DFT results

Ca3Mg7Zn4 (space group C2/m) by DFT-r2SCAN → a-axis lattice constant 16.79 Å, lattice parameter b 4.457 Å, lattice parameter c 10.66 Å
MoNi$_{9}$Ga$_{2}$ (space group No. 123) by DFT-r2SCAN → a-axis lattice constant 3.561 Å, lattice parameter c 10.61 Å
AuBiO$_{2}$ (space group No. 12) by DFT-r2SCAN → a-axis lattice constant 12.12 Å, lattice parameter b 3.595 Å, lattice parameter c 6.749 Å
CdHg5SeTe5 (space group P1) by DFT-PBEsol → a-axis lattice constant 4.560 Å, lattice parameter b 7.888 Å, lattice parameter c 12.05 Å
rock-salt cadmium sulfide (space group No. 225) by DFT-r2SCAN → a-axis lattice constant 5.454 Å; vs measured: a = 5.464 Å (powder)
Ruddlesden-Popper Zn2K3F7, substitutional rubidium impurity at the potassium site (12-fold site), 1/6 substitution by DFT-r2SCAN → a-axis lattice constant 4.068 Å, lattice parameter c 21.18 Å, mean dopant-site bond length (CN = 12) 2.888 Å, per-atom volume change ΔV/V$_{0}$ 1.106 %
Hf$_{3}$Si$_{2}$ (space group No. 127) by DFT-PBEsol → a-axis lattice constant 6.979 Å, lattice parameter c 3.606 Å; vs measured: a = 7, c = 3.671 Å (U3Si2 type)
zinc metasilicate (space group No. 72) by DFT-r2SCAN → a-axis lattice constant 9.361 Å, lattice parameter b 10.87 Å, lattice parameter c 5.475 Å
La3ZnAl3Si2 (space group P-62m) by DFT-r2SCAN → a-axis lattice constant 7.300 Å, lattice parameter c 4.392 Å, calculated density 5.073 g/cm^3, average nearest-neighbor distance ⟨d$_{NN}$⟩ 2.859 Å, shortest interatomic distance 2.783 Å
ZnHfN$_{2}$ (space group No. 166) by DFT-HSE06 → a-axis lattice constant 3.316 Å, lattice parameter c 17.29 Å, calculated density 8.226 g/cm^3, average nearest-neighbor distance ⟨d$_{NN}$⟩ 1.907 Å, shortest interatomic distance 1.812 Å
Y$_{3}$ScO$_{6}$ (space group No. 36), Hf-on-Sc substitution (Hf$_{\mathrm{Sc}}$), 1-in-4 replacement by DFT-HSE06 → a-axis lattice constant 8.944 Å, lattice parameter b 10.92 Å, lattice parameter c 5.528 Å, mean dopant-site bond length (CN = 5) 2.050 Å, per-atom volume change ΔV/V$_{0}$ 0.625 %
MgTi$_{4}$O$_{8}$ (space group No. 119) by DFT-r2SCAN → a-axis lattice constant 5.954 Å, lattice parameter c 8.420 Å
Ca$_{4}$BiTe$_{2}$Br (space group No. 139) by DFT-r2SCAN → a-axis lattice constant 6.340 Å, lattice parameter c 12.86 Å
CuFeBr3I (space group P1), Se substituting for Br (site 2 of 3), 1 in 12 by DFT-r2SCAN → a-axis lattice constant 5.815 Å, lattice parameter b 5.895 Å, lattice parameter c 6.798 Å, mean dopant-site bond length (CN = 2) 2.283 Å, per-atom volume change ΔV/V$_{0}$ -1.206 %
BeZnS$_{2}$ (space group No. 122), Ga-on-Zn substitution (Ga$_{\mathrm{Zn}}$), 1-in-8 replacement by DFT-r2SCAN → a-axis lattice constant 5.187 Å, lattice parameter c 10.13 Å, mean dopant-site bond length (CN = 4) 2.448 Å, per-atom volume change ΔV/V$_{0}$ 1.237 %
W$_{2}$Mo$_{8}$Cr (space group No. 12) by DFT-r2SCAN → a-axis lattice constant 15.95 Å, lattice parameter b 3.132 Å, lattice parameter c 7.006 Å, calculated density 11.68 g/cm^3, average nearest-neighbor distance ⟨d$_{NN}$⟩ 2.690 Å, angle between the a and c axes of the conventional cell 105.3 degrees
Li$_{2}$TiTeO$_{6}$ (space group No. 146), Na-on-Li substitution (Na$_{\mathrm{Li}}$) (3-fold site), 1-in-8 replacement by DFT-r2SCAN → a-axis lattice constant 5.105 Å, lattice parameter c 13.36 Å, mean dopant-site bond length (CN = 3) 2.131 Å, per-atom volume change ΔV/V$_{0}$ 2.012 %
Co$_{3}$Si (space group No. 194), Ge-on-Si substitution (Ge$_{\mathrm{Si}}$), 1-in-6 replacement by DFT-r2SCAN → a-axis lattice constant 4.907 Å, lattice parameter c 3.923 Å, mean dopant-site bond length (CN = 12) 2.458 Å, per-atom volume change ΔV/V$_{0}$ 0.977 %
MgRhIn$_{2}$ (space group No. 63) by DFT-r2SCAN → a-axis lattice constant 3.891 Å, lattice parameter b 9.825 Å, lattice parameter c 8.379 Å, calculated density 7.399 g/cm^3, average nearest-neighbor distance ⟨d$_{NN}$⟩ 2.738 Å, shortest interatomic distance 2.710 Å
B2 Mo$_{0.5}$W$_{0.5}$, Pb-on-Mo substitution (Pb$_{\mathrm{Mo}}$), with 6.25% lead by DFT-r2SCAN → a-axis lattice constant 3.173 Å, mean dopant-site bond length (CN = 8) 2.843 Å, per-atom volume change ΔV/V$_{0}$ 1.360 %
ordered Sn$_{0.4}$Si$_{0.6}$ (space group No. 8), Sb-on-Sn substitution (Sb$_{\mathrm{Sn}}$) (site 1 of 4), 1-in-12 replacement by DFT-r2SCAN → a-axis lattice constant 13.83 Å, lattice parameter b 4.177 Å, lattice parameter c 10.21 Å, mean dopant-site bond length (CN = 4) 2.637 Å, per-atom volume change ΔV/V$_{0}$ -0.114 %
ordered InP$_{0.5}$As$_{0.5}$ (space group No. 6) by DFT-r2SCAN → a-axis lattice constant 7.355 Å, lattice parameter b 4.248 Å, lattice parameter c 10.39 Å
HfVSi2O7 (space group C2) by DFT-HSE06 → a-axis lattice constant 6.526 Å, lattice parameter b 8.530 Å, lattice parameter c 4.716 Å
MgPdNiO$_{4}$ (space group No. 74) by DFT-r2SCAN → a-axis lattice constant 5.887 Å, lattice parameter b 6.024 Å, lattice parameter c 8.559 Å